| Crystal | Space group | Case | Theory | Remark | Result | experimental value |
|---|---|---|---|---|---|---|
| InGa3Al4As8 | No. 160 | - | MACE-MPA-0+D3(BJ) (machine-learned potential) | - | elastic constant C44 27.81 GPa; Poisson's ratio (Hill average) 0.315; Vickers hardness (empirical estimate) 4.981 GPa; longitudinal speed of sound in a polycrystal 5.168 km/s; transverse speed of sound in a polycrystal 2.687 km/s; elastic Debye temperature 312.9 K | - |
| CoNi2 | No. 164 | - | PBEsol+SOC | - | magnetic moment 0.98 μB per atom | - |
| Nb3Si5C8 | No. 156 | at 6 GPa | r²SCAN | - | change in volume -2.734 % | - |
| Pd5Ni2Sb | No. 139 | - | PBEsol+DMFT | - | calculated band gap 0.00 eV | - |
| Ag2CeN2 | No. 164 | (0001) plane strained biaxially by +1.2% | HSE06 | doubtful | calculated smallest direct gap 1.038 eV | - |
| SrMoO4 | I41/amd | - | HSE06 | - | volume 16.9 Å³ per atom | SrMoO4 (I41/a): volume 14.55 Å³/atom (diffraction) |
| Zn3HgSe4 | No. 8 | - | r²SCAN | - | calculated band gap 0.98 eV | - |
| Mg4Zn3O7 | No. 166 | at 2 GPa | r²SCAN | - | lattice constant a 2.982 Å; lattice constant c 51.08 Å; density 5.132 g/cm³; mean distance to the nearest neighbour 2.099 Å; shortest distance from O to its first shell of neighbours 2.085 Å; longest distance from O to its first shell of neighbours 2.132 Å | - |
| PbBeZn2Te4 | No. 156 | - | PBEsol | - | formation energy -0.26 eV per atom | - |
| Ru3CoAgAl4 | No. 42 | (001) plane strained biaxially by +2.4% | r²SCAN | - | longest distance from Co to its first shell of neighbours 3.172 Å; strain normal to the (001) plane -3.008 % | - |
| TiIr | No. 123 | uniaxial strain ε = -1.6% along [001] | OFR2 | - | volume 14.6 Å³ per atom | unstrained TiIr (P4/mmm): volume 14.74 Å³/atom (diffraction) |
| Ca2MgO2I2 | No. 12 | - | PBEsol | - | lowest optical phonon at the zone centre (negative if imaginary) 54.29 cm⁻¹; onset of strong absorption (10 per μm) 4.277 eV; reflectance at 589 nm 15.19 %; refractive index at 589 nm 2.277; extinction coefficient at 589 nm 0.000; refractive index at 193 nm 2.240 | - |